DFT results

scheelite-type INaO$_{4}$ (I4$_{1}$/a) / PBE0@PBE / computed min. direct gap: 4.720 eV
C$_{2}$In$_{4}$SeTe (R3m) / hybrid DFT (HSE06) / computed min. direct gap: 0.229 eV
Ga3AlN4 (P3m1), +1.6% uniaxial strain along [0001], other dimensions held / GW (G0W0 from PBEsol) / computed min. direct gap: 3.411 eV [lab value: Ga3AlN4 (alloy, P63mc): band gap 3.95 eV (film, 106 nm, 300 K, spectroscopic ellipsometry)]
N$_{2}$SiZn (R3m), +1.6% (0001) biaxial strain, out-of-plane dimension fixed / PBE+D3(BJ) / computed min. direct gap: 0.530 eV
Cl$_{6}$GeZr (P$\bar{3}$1m) / DFT (LDA) / computed min. direct gap: 2.429 eV
BN$_{2}$Sc (P3m1) / DFT (LDA) / computed min. direct gap: 2.253 eV
AlB5N6 (P-62m), +4.5% biaxial strain in the (0001) plane, other dimensions held / DFT (LDA) / computed min. direct gap: 2.917 eV
Cl$_{8}$HfZr (P2), (100) biaxial strain, ε = +2% / HSE06@PBE / computed min. direct gap: 5.255 eV